Simulation summary

crystal; symmetry; method; formation energy [eV per atom]; expt.
rhombohedral CuTaO3; R-3c, no. 167; r2SCAN+U+rVV10; -2.35; -
hexagonal W2Be3Si; P63/mmc, no. 194; r²SCAN; -0.29; -
W2SiO6; Cm; r²SCAN; -2.35; -
Ag3VO4; C2/c; r²SCAN; -1.24; -
pyrite-type NiSe2; Pa-3; r2SCAN+rVV10; -0.35; formation enthalpy -108.9 kJ/mol (298 K, quoted from Gmelin's Handbook of Inorganic Chemistry)
chalcopyrite AgAlS2; I-42d; r2SCANh; -0.95; -
Gd3TiO6; I-4m2; r2SCAN+U; -3.51; -
orthorhombic Mo2CoAs3; Immm, no. 71; r2SCAN+rVV10; -0.15; -
monoclinic AuSbS3; P21/m, no. 11; r2SCAN+rVV10; -0.11; -
monoclinic Cs3KLiInSn3; Cc, no. 9; r²SCAN; -0.37; -
rhombohedral YHf3N3; R3m, no. 160; r²SCAN; -1.71; -
orthorhombic CuGaAl2O5; Pmmm, no. 47; r²SCAN; -2.36; -
LaGeP2; P-1; r2SCAN+rVV10; -0.85; -
monoclinic Y2Zn2TaN5; C2/m, no. 12; r²SCAN; -1.07; -
orthorhombic V2FeIr; Immm, no. 71; r²SCAN; -0.27; -
rhombohedral InGa2Ge3; R3m, no. 160; r²SCAN; 0.07; -
La2TiO5; P21/c; r²SCAN; -3.65; -
tetragonal AgGaI4; I-4, no. 82; r²SCAN; -0.52; -
tetragonal Nb7B2; P4/mbm, no. 127; r²SCAN; -0.32; -
LuZrCN; R3m; r²SCAN; -1.44; -
monoclinic OsSe6; P21, no. 4; r2SCAN+rVV10; -0.08; -
orthorhombic VSnAs2; Pmmn, no. 59; r2SCAN+rVV10; -0.33; -
monoclinic Lu2In3P5; Pm, no. 6; r2SCAN+rVV10; -0.89; -
In3Ti2N5; P3; r²SCAN; -0.78; -
orthorhombic ZnNiRuO4; Imm2, no. 44; r2SCAN+U; -1.38; -
wolframite-type scandium orthotantalate; P2/c, no. 13; r²SCAN; -3.48; -
rhombohedral Na5MnOF5; R3m, no. 160; r2SCAN+U; -2.76; -
tetragonal NaMn2PtAs; P4/nmm, no. 129; r²SCAN; -0.63; -
CaAg4O3; P-1; r²SCAN; -0.86; -
Sr3Sm4O9; R3; r2SCANh; -3.39; -
monoclinic Ba2RuO6; P21/c, no. 14; r²SCAN; -1.93; -
orthorhombic CrNiSi; Cmcm, no. 63; r²SCAN; -0.42; -